Simulation summary

formula & symmetry & method & remark & result & observed \\
\hline
stannite copper zinc germanium selenide & - & SevenNet-0+D3(BJ) (machine-learned potential) & - & mean atomic volume 21.6 A^3/atom & volume = 21.73 Å³/atom (diffraction) \\
C7H4BrNO & P21 & r2SCAN+D3(BJ)-ATM & - & calculated electronic band gap 2.80 eV & - \\
orthorhombic intermetallic Fe14CoCd & Cmmm & DFT (PBEsol) & - & average DOS within approximately ±0.4 eV of the Fermi level 0.923 states/eV per atom; spin polarization P close to the Fermi level 10.64 %; maximum atom-resolved spin moment 2.385 Bohr magnetons & - \\
MgPdAu6 & I4/mmm & BLYP & doubtful: it includes the strain energy of another functional's geometry & formation enthalpy -0.21 eV per atom & - \\
Hf2RuNiBi2 & I-42d & hybrid DFT (HSE06) & - & calculated smallest valence-to-conduction band gap at the same k-point 0.970 eV; Hill-averaged shear modulus GH 65.54 GPa; Young's modulus (Voigt–Reuss–Hill average) 169.1 GPa; single-crystal elastic constant C11 229.5 GPa; single-crystal elastic constant C12 86.05 GPa; single-crystal elastic constant C13 86.81 GPa & - \\
1T-Gd2CCl2 & - & HISS & - & maximum atom-resolved spin moment 7.010 Bohr magnetons & - \\
Fe6InSi & R-3m & DFT (r2SCAN) & - & mean atomic volume 12.6 A^3/atom & - \\
PbGe3S4 & Pmmm & hybrid DFT (HSE06) & - & calculated electronic band gap 0.00 eV & - \\